Simulation summary

When Mn₃Ni₅ in No. 65 is calculated with DFT (r2SCAN), the B0 is 168 GPa. When RhSnCl₅ in No. 19 is calculated with DFT (r2SCAN), the magnetization M is 0.00 μB/atom. We ran DFT (LDA) on PtTe in No. 194 (compare: structure) and found that its band gap calculated within the local density approximation is 0.00 eV. When PtTe (R-3m) is measured, the band gap is 0 eV (a metal, no gap). When MnFe₃Co₂Si₂ in No. 160 is calculated with DFT (r2SCAN), the magnetization M is 1.14 μB/atom. We ran DFT (r2SCAN) on V₂MoO₈ in No. 8 and found that its average volume per atom is 13.2 Å³/atom. Experiment gives V2MoO8 (Cmm2) a volume of 13.18 Å³/atom (diffraction). When Li₃SrCaPN₄ in No. 4 is calculated with hybrid DFT (HSE06), the magnetization M is 0.00 μB/atom. We ran DFT (r2SCAN) on Al₂₃Ge₆RuO₄₈ in No. 6 and found that its average volume per atom is 10.0 Å³/atom. We ran DFT (PBEsol) on VSi2 in Cmcm and found that its E_form is -0.39 eV per atom. Experiment gives VSi2 (P6422) a formation enthalpy of -112 kJ/mol, or -0.388 eV per atom (give or take 0.021, by high-temperature calorimetry).